First-principles data

wurtzite-derived Zn2PN3 by vdW-DF3-opt2 => V/N 10.5 Å3/atom
PbTaSe2 in P-6m2 by AM05 => V/N 23.8 Å3/atom [measured: volume 23.96 Å³/atom (diffraction)]